Computed values

Calculations on AuPO4 (I-4) with r²SCAN (remark: doubtful: two programs disagree under PBEsol) yield a hole mass (harmonic mean over directions) of 3.127 m_e.
With r²SCAN+D3(BJ), we obtain for LiAuF4 (I4/mcm) (remark: doubtful) a mean electron mass of 1.68 m_e.
With HSEsol, we obtain for Cd2GeTe4 (I-4) a bulk modulus of 31 GPa.
Calculations on Sr2CN2F2 (P-3m1) (+1% uniaxial strain along [1-100]) with HSE06+BSE yield a binding energy of the lowest direct exciton of 1.337 eV and a refractive index at 589 nm with excitons of 1.676.
With PBEsol, we obtain for Cs2TlInBr4 (P2/m) a shear modulus (Hill average) of 6.16 GPa, a Young's modulus (Hill average) of 16.45 GPa, a Poisson's ratio (Hill average) of 0.335, a longitudinal speed of sound in a polycrystal of 2.307 km/s and a transverse speed of sound in a polycrystal of 1.150 km/s.
Calculations on SiO2 (P21/c) (-1.5% biaxial strain in the (100) plane) with MACE-MPA-0 (machine-learned potential) (remark: doubtful: the cells may differ in a second way, such as a distortion that only some of them made, so their differences needn't come from the stated change) yield an energy relative to the unstrained cell of 2.382 meV/atom and a mean in-plane stress, positive in tension of -0.244 GPa.
With r²SCAN, we obtain for Sn (Cmcm) (remark: without LO-TO splitting) a top optical phonon of 204 cm-1. Experiment gives Sn (β-Sn, I41/amd) a highest zone-centre phonon of 126.6 cm⁻¹ (Γ5 mode, zero-pressure value of fit to pressure data, Raman spectroscopy).
Calculations on MgPbHgSnTe4 (P2/m) with PET-MAD-S 1.6 (machine-learned potential) yield a volume of 30.7 Å³/atom.
Calculations on Ag2HgGeSe3Te (Cm) (at a pressure of 3 GPa) with r²SCAN yield a volume of 25.8 Å³/atom.
Calculations on zircon-type BiVO4 with PBEsol yield a mean lattice thermal conductivity at 300 K of 2.504 W/(m K), a lattice thermal conductivity across the c axis at 300 K of 2.151 W/(m K), a lattice thermal conductivity along the c axis at 300 K of 3.209 W/(m K) and a mean lattice thermal conductivity at 300 K with a single isotope of each element of 2.505 W/(m K). In experiments on BiVO4 (C2/c), the thermal conductivity is 1.74 W/(m K) (polycrystal, 96% dense, 295 K, laser flash diffusivity with DSC heat capacity).
With PET-OMat-S (machine-learned potential), we obtain for K2SiCl6 (Fm-3m) a bulk modulus of 12 GPa.
With PBEsol, we obtain for CsRbInGaO4 (I-4) an energy of formation of -1.68 eV/atom.
With PBEsol, we obtain for TiTaCN (R-3m) a phonon-limited resistivity at 300 K of 19.9 μΩ cm.
With HSE06, we obtain for Cd2Si2PSbAs2 (C2) (+2% uniaxial strain along [010]) a computed smallest direct gap of 1.203 eV, an energy relative to the unstrained cell of 2.093 meV/atom and a uniaxial stress, positive in tension of 1.381 GPa.
With r²SCAN, we obtain for MgSc2Pd3 (P4/mmm) (+1.2% [110] uniaxial strain) a mean transverse strain of -0.375 %.
Calculations on GaAsS4 (I-4) with r²SCAN yield a mean electron mass of 0.87 m_e.
Calculations on CaAg3Ga2 (Cmmm) ((001) plane strained biaxially by +2%, remaining dimensions unchanged) with r²SCAN yield a density of states within about 0.2 eV of the Fermi level of 0.339 states/eV per atom and a mean in-plane stress, positive in tension of 2.929 GPa.
With PET-OMat-S (machine-learned potential), we obtain for Ni3PdAg (C2/c) an energy of formation of 0.15 eV/atom.
With r²SCAN, we obtain for K2Cd2SnTe4 (C2/m) a density of 4.869 g/cm³, a mean distance to the nearest neighbour of 3.036 Å, a lattice constant a of 17.09 Å, a lattice constant b of 4.611 Å, a lattice constant c of 8.584 Å and a β of the conventional cell of 110.0 °.
Calculations on Sc2Cd (P63/mmc) with HSE12+SOC yield a density of states within about 0.2 eV of the Fermi level of 0.169 states/eV per atom.
Calculations on Sr2AuZn (R3m) with HSE06 yield an energy of formation of -0.45 eV/atom.
With rSCAN, we obtain for NbMoSe3Te (P3m1) (remark: doubtful: it includes the strain energy of another functional's geometry) an energy of formation of -0.70 eV/atom.
With PBEsol, we obtain for MgZn4Se4Te (Cm) a transverse speed of sound in a polycrystal of 2.186 km/s and an elastic Debye temperature of 252.0 K.
With r²SCAN+D3(BJ), we obtain for AgAlO2 (P63/mmc) ((11-20) in-plane biaxial strain of -1.5%) an energy relative to the unstrained cell of 7.251 meV/atom and a mean in-plane stress, positive in tension of -7.312 GPa.